Compound, Symmetry, Case, Method, Calculated band-gap energy [eV], expt.
Gd2BiO2, I4/mmm, "+2% biaxial strain in the (001) plane, other dimensions held", PBEsol, 0.00, -
KBiSe₂, "R3m, rhombohedral", at p = 3 GPa, LDA, 1.00, "KBiSe2 (R-3m): optical gap 1.09 eV (at room temperature, by diffuse reflectance, on a powder)"